Computed values

## (211)-oriented Co<sub>2</sub>FeSi surface [Fm-3m, No. 225]
r²SCAN results
workfunction: 4.31 eV

## (20-21)-oriented PdPtBi<sub>2</sub> surface [P-3m1, No. 164]
r²SCAN results
workfunction: 4.25 eV

## (110)-oriented Ti<sub>2</sub>MoIn surface [Fm-3m, No. 225]
r²SCAN results
workfunction: 4.56 eV

## Sc<sub>4</sub>Ag<sub>3</sub>In [R-3m, No. 166]
r²SCAN results
rigidity modulus: 33 GPa
modulus of elasticity: 87 GPa

## (012)-oriented Ti<sub>4</sub>Ge<sub>3</sub>Si surface [P2<sub>1</sub>/m, No. 11]
r²SCAN results
surface formation energy: 1.50 J m-2

## Hf<sub>2</sub>ZrN<sub>2</sub> [R-3m, No. 166]
DFT-LDA results
rigidity modulus: 129 GPa
modulus of elasticity: 324 GPa

## V4Al2CN [P-3m1], (10-10) surface
RPBE results
*CO adsorption energy ΔE from RPBE: -1.22 eV

## aluminum arsenate (AlAsO<sub>4</sub>) [Pbcn, No. 60]
r²SCAN results
cell volume per atom: 8.7 Å3/atom
experimental value: AlAsO4 (P3121): volume 13.63 Å³/atom (293 K, diffraction)